Simulation summary

monoclinic Li5CuO4 (C2/m, monoclinic) was studied in r2SCAN, where its net magnetic moment μ equals 0.00 μ_B/atom.

cubic LiTiOsSi (F-43m, cubic) was studied in PBE, where its volumetric mass density equals 8.43 g/cm3, its crystal binding energy relative to isolated atoms equals 5.47 eV atom⁻¹ and its DOS at the Fermi level equals 1.15 per eV per atom.

tetragonal Sr2SiP4 (I-42d, tetragonal) was studied in HSE06, where its calculated E_g^dir equals 1.57 eV.

rhombohedral AgScSe2 (R-3m, rhombohedral) was studied in r2SCAN, where its net magnetic moment μ equals 0.00 μ_B/atom.

orthorhombic Eu3B2N4 (Immm, orthorhombic) was studied in r2SCAN, where its heat of formation equals -1.27 eV atom⁻¹.

ZrFe4Si2 (Pnnm) was studied in r2SCAN, where its volumetric mass density equals 6.55 g/cm3, its formation energy ΔE_cp relative to the most competing phases equals 11 meV per atom, its crystal binding energy relative to isolated atoms equals 5.22 eV atom⁻¹ and its DOS at the Fermi level equals 0.53 per eV per atom. Measurements on ZrFe4Si2 (P42/mnm) find a density of 6.63 g/cm³.

monoclinic Be4OF6 (C2, monoclinic) was studied in r2SCAN, where its calculated bandgap equals 9.11 eV.

hexagonal SiP (P63/mmc, hexagonal) was studied in r²SCAN+rVV10, where its bulk modulus B_0 equals 43 GPa.

rhombohedral YAlH6 (R-3m, rhombohedral) was studied in HSE06, where its heat of formation equals -0.33 eV atom⁻¹.

Ba(OH)2·H2O (Pm) was studied in r²SCAN+rVV10, where its volume per atom equals 10.6 Å³/atom.

Within r2SCAN, CoZn3 (Pm-3m) is found to have a volume per atom of 12.7 Å³/atom.

CeGd2Pt2 (R-3) was studied in r2SCAN, where its maximum local magnetic moment equals 7.19 Bohr magnetons, its magnetic polarization J equals 1.53 T, its modulus of the electron spin polarization P(E_F) equals 19 % and its energy advantage of parallel spin alignment over the best alternative arrangement equals 8 meV per magnetic atom.

Within r2SCAN, orthorhombic La(CN2)Cl (Pnma, orthorhombic) is found to have a net magnetic moment μ of 0.00 μ_B/atom.

cubic Rb2NaScF6 (Fm-3m, cubic) was studied in r2SCAN, where its volume per atom equals 15.7 Å³/atom.

monoclinic K3CoS3 (C2/m, monoclinic) was studied in PBE, where its volume per atom equals 28.4 Å³/atom.

Within r2SCAN, RbLuSe2 (R-3m) is found to have a volume per atom of 29.4 Å³/atom. Experimentally, it has a volume of 29.06 Å³/atom (153 K, diffraction).

LiPd2Si (Fm-3m) was studied in PBE, where its net magnetic moment μ equals 0.00 μ_B/atom.

Within r2SCAN, orthorhombic FrCuF3 (C2221, orthorhombic) is found to have a volume per atom of 17.9 Å³/atom.

rhombohedral Rb3MoCl6 (R-3, rhombohedral) was studied in r²SCAN+U, where its volumetric mass density equals 2.87 g/cm3 and its formation energy ΔE_cp relative to the most competing phases equals -3 meV per atom.

tetragonal MnNbWO6 (P42nm, tetragonal) was studied in r²SCAN+U, where its calculated E_g^dir equals 1.65 eV.

Within PBE, BaLa2MnS5 (I4/mcm) is found to have a net magnetic moment μ of 0.00 μ_B/atom.

Within r²SCAN+rVV10, PbSbO2I (Cmcm) is found to have a volumetric mass density of 7.49 g/cm3, a formation energy ΔE_cp relative to the most competing phases of -43 meV per atom and a crystal binding energy relative to isolated atoms of 3.87 eV atom⁻¹.

orthorhombic BaAl2B2O7 (Pmn21, orthorhombic) was studied in HSE06, where its net magnetic moment μ equals 0.00 μ_B/atom.

Within PBE0, trigonal PbLuAgF6 (P-3, trigonal) is found to have a volume per atom of 14.0 Å³/atom.

Cs3NaTe (Pm-3m) was studied in PBE, where its volumetric mass density equals 2.21 g/cm3 and its crystal binding energy relative to isolated atoms equals 1.66 eV atom⁻¹.

Within PBE, tetragonal HgAuI3 (I4122, tetragonal) is found to have a volume per atom of 155.3 Å³/atom.

Within DD-r²SCANH, monoclinic LiAlF4 (P21/c, monoclinic) is found to have a calculated bandgap of 14.46 eV.

Within r²SCAN+U, triclinic CuMnF4 (P-1, triclinic) is found to have a volume per atom of 12.2 Å³/atom.

nitratine (NaNO3) (R-3c, rhombohedral) was studied in r²SCAN+rVV10, where its volumetric mass density equals 2.38 g/cm3, its formation energy ΔE_cp relative to the most competing phases equals -254 meV per atom and its crystal binding energy relative to isolated atoms equals 3.94 eV atom⁻¹. As measured, it has a density of 2260 kg/m³ (solid) and a cohesive energy of 1795.4 kJ/mol (298 K).

orthorhombic Li4Cu2PdO5 (Pmmm, orthorhombic) was studied in r2SCAN, where its heat of formation equals -1.36 eV atom⁻¹.

UVO5 (P2221) was studied in r²SCAN+rVV10, where its maximum local magnetic moment equals 0.86 Bohr magnetons and its magnetic polarization J equals 0.00 T.

rhombohedral HoThSe2 (R-3m, rhombohedral) was studied in r2SCAN, where its heat of formation equals -1.85 eV atom⁻¹.